{"formula": "hexagonal CaPbH4", "sg": "P-6m2, #187", "xc": "PBE+D3(BJ)", "ΔHf [eV atom⁻¹]": -0.05}
{"formula": "cubic PbZrO3", "sg": "Pm-3m", "xc": "PBE", "density ρ [g/cm3]": 7.893, "mean nearest-neighbour (NN) spacing [Å]": 2.262, "lattice constant a [Å]": 4.177, "average Zr-site bond length (6 nearest neighbors) [Å]": 2.089, "experimental value": "density = 7.9826 g/cm³ (cubic perovskite, 520 K, X-ray density from lattice constant), a = 4.161 Å (cubic perovskite, 520 K)"}
{"formula": "BaSrHfTiO6", "sg": "Cm", "case": "-2% uniaxial strain along [001]", "xc": "r2SCAN", "longest Ba–neighbour distance in the first coordination sphere [Å]": 2.877, "mean lateral strain ε_lat [%]": 0.520}
{"formula": "orthorhombic ordered In0.5Al0.5As0.5Sb0.5", "sg": "Pmm2, #25", "xc": "PET-OMAD-S (machine-learned potential)", "B0 [GPa]": 52}
{"formula": "trigonal Hg3Zn3S5Te", "sg": "P3m1, #156", "xc": "LDA", "remark": "doubtful: it includes the strain energy of another functional's geometry", "ΔHf [eV atom⁻¹]": -0.48}
{"formula": "trigonal Mo2ReS6", "sg": "P3m1, #156", "case": "at 1.5 gigapascals", "xc": "PBE+D3(BJ)", "volumetric strain [%]": -2.830}
{"formula": "orthorhombic ordered Al0.25Ga0.75N", "sg": "Pmm2, #25", "xc": "PBE+D3(BJ)", "density ρ [g/cm3]": 4.646, "mean nearest-neighbour (NN) spacing [Å]": 1.839, "lattice constant a [Å]": 3.198, "cell length b [Å]": 5.898, "lattice parameter c [Å]": 5.536, "average Ga-site bond length (3 nearest neighbors) [Å]": 1.854}
{"formula": "Ruddlesden–Popper Na2La2Ti3O10", "case": "at 2 gigapascals", "xc": "PBEsol", "lattice constant a [Å]": 3.815, "lattice parameter c [Å]": 28.27, "density ρ [g/cm3]": 5.064, "mean nearest-neighbour (NN) spacing [Å]": 1.991, "experimental value": "Na2La2Ti3O10 (I4/mmm) at ambient pressure: a = 3.836, c = 28.538 Å (powder XRD)"}
{"formula": "B2 CuPd", "case": "under biaxial strain of -1% in the (001) plane", "xc": "PBEsol", "mean magnitude of the group velocity on the Fermi surface [10⁵ m/s]": 3.664, "strain energy [meV per atom]": 0.813, "average in-plane stress (σxx + σyy)/2 (tensile > 0) [GPa]": -0.840}
{"formula": "monoclinic ordered PdNiGe0.5Si1.5", "sg": "Pm, #6", "case": "under biaxial strain of +1% in the (001) plane", "xc": "PBEsol", "atomic volume [Å3/atom]": 13.7}
{"formula": "orthorhombic CsGaOSe", "sg": "Pmm2, #25", "xc": "PW91", "DOS within ~0.2 eV of EF [states/eV per atom]": 0.204, "mean magnitude of the group velocity on the Fermi surface [10⁵ m/s]": 3.358}
{"formula": "RhCuAl2", "sg": "P4/mmm", "case": "+2% biaxial strain in the (001) plane, other dimensions held", "xc": "PET-OMAD-S (machine-learned potential)", "lowest ω_opt(Γ) (< 0 if imaginary) [cm-1]": 121.5}
{"formula": "cubic BaSrNiBiO6", "sg": "F-43m, #216", "xc": "PBE", "remark": "doubtful", "DOS within ~0.2 eV of EF [states/eV per atom]": 0.240}
{"formula": "antifluorite Ca2Sn", "xc": "PET-OMat-S (machine-learned potential)", "ΔHf [eV atom⁻¹]": -0.62}
{"formula": "MnRhPdSn", "sg": "F-43m", "case": "at 15 GPa", "xc": "PBEsol", "lattice constant a [Å]": 6.122, "density ρ [g/cm3]": 11.09, "mean nearest-neighbour (NN) spacing [Å]": 2.651}
{"formula": "rhombohedral Ga2Se2Te", "sg": "R3m, #160", "xc": "vdW-DF2", "remark": "doubtful: it includes the strain energy of another functional's geometry", "ΔHf [eV atom⁻¹]": -0.18}
{"formula": "AlZnInO4", "sg": "R3m", "case": "on the lattice of ScZnInO4", "xc": "r2SCAN", "theoretical band gap [eV]": 1.99}
{"formula": "orthorhombic MnNi2B2O6", "sg": "Pnnm, #58", "xc": "PBE+U", "ΔHf [eV atom⁻¹]": -2.11}
{"formula": "hexagonal Cr3Fe3Sn2", "sg": "P-6m2, #187", "xc": "vdW-DF-cx", "magnetic moment per atom [Bohr magnetons per atom]": 0.87}
{"formula": "orthorhombic Fe3Ni4Hg", "sg": "Pmmm, #47", "case": "under biaxial strain of +1.6% in the (001) plane", "xc": "PBE", "magnetic moment per atom [Bohr magnetons per atom]": 1.29}
{"formula": "monoclinic ordered Si0.5Ge0.5", "sg": "Pm, #6", "xc": "LDA", "total energy per atom referenced to the wurtzite (B4) structure [meV per atom]": -16.33}
{"formula": "orthorhombic RbAlO2", "sg": "Pna2_1, #33", "case": "under biaxial strain of -2% in the (001) plane", "xc": "PBE", "lattice constant a [Å]": 5.575, "cell length b [Å]": 7.800, "lattice parameter c [Å]": 5.813, "density ρ [g/cm3]": 3.796, "mean nearest-neighbour (NN) spacing [Å]": 2.027, "shortest Rb–X distance (X in the first shell) [Å]": 2.817}
{"formula": "trigonal InGa4ScN6", "sg": "P3m1, #156", "xc": "PBEsol", "ΔHf [eV atom⁻¹]": -0.65}
{"formula": "rokühnite (H4FeO2Cl2)", "xc": "HSE06", "magnetic moment per atom [Bohr magnetons per atom]": 0.44, "experimental value": "saturation moment per atom = 0.4722 μB (in a saturating field, 4 K, static-field magnetization)"}